Calculated properties

Zn2CdTe3 (Cmc2_1) by SOGGA11-X => computed Eg (direct) 3.511 eV
AuTlBr4 (C2/m), -2.25% biaxial strain in the (010) plane by hybrid DFT (HSE06) => computed Eg (direct) 1.538 eV
Ba2TiSnO6 (Fm-3m) by hybrid DFT (HSE06) => computed Eg (direct) 4.633 eV
InGaB2N4 (I-42m), -0.8% biaxial strain in the (110) plane by DFT (r2SCAN) => computed Eg (direct) 2.389 eV
GaAl4P5 (I-4), -0.5% biaxial strain in the (110) plane by AM05 => computed Eg (direct) 1.971 eV
AlSb, -3% uniaxial strain along [111], other dimensions held by revPBE0 => computed Eg (direct) 2.936 eV; vs measured: unstrained AlSb (F-43m): smallest direct gap = 2.3 eV
CsNaLiTaS4 (I-4) by DFT (r2SCAN) => computed Eg (direct) 2.942 eV
TiSnGe2O8 (Imm2), on the lattice of HfSnGe2O8 by HSEsol => computed Eg (direct) 2.999 eV
Cu2O (Pn-3m), -3% uniaxial strain along [110] by mBJ => computed Eg (direct) 0.760 eV; vs measured: unstrained Cu2O (Pn-3m): band gap = 2.0 eV (0 K)
MgCd3S4 (P-43m), -0.8% biaxial strain in the (001) plane by hybrid DFT (HSE06) => computed Eg (direct) 2.640 eV, ΔE vs. the undeformed cell 0.526 meV per atom, mean in-plane normal stress in the tension-positive convention -0.427 GPa
C (Fd-3m), +4.5% shear strain between [110] and [001] by mBJ => computed Eg (direct) 5.884 eV; vs measured: unstrained C (diamond, Fd-3m): smallest direct gap = 7.4 eV (single crystal, 300 K, type IIa, optical)
Sc2GaAlN4 (P4/mmm), -1.2% biaxial strain in the (001) plane by hybrid DFT (HSE06) => computed Eg (direct) 1.895 eV, ΔE vs. the undeformed cell 4.352 meV per atom, mean in-plane normal stress in the tension-positive convention -5.707 GPa
orthorhombic V2O5 (Pmmn) by GW (G0W0 from r²SCAN) => computed Eg (direct) 3.871 eV; vs measured: smallest direct gap = 2.3 eV (powder, diffuse reflectance)
ilmenite-type LiAsO3 (R-3) by hybrid DFT (HSE06) => computed Eg (direct) 6.149 eV
4H-ZnS (P63mc), at 2.5 GPa by evGW@r²SCAN => computed Eg (direct) 4.202 eV; vs measured: ZnS (4H, P63mc) at ambient pressure: band gap = 3.85 eV
LiO (C2/m) by DFT (LDA) => computed Eg (direct) 3.002 eV; vs measured: LiO (P63/mmc): optical gap = 3.0 eV (powder, 295 K, UV/Vis diffuse reflectance)